DFT results

orthorhombic GdNi [#63] by r2SCAN+rVV10 => magnetization M 3.72 μB/atom; vs lab value: saturation moment per atom 3.6 μB (orthorhombic CrB type, earlier magnetization measurement)
CePO4 [P21/c] by r2SCANh => magnetization M 0.17 μB/atom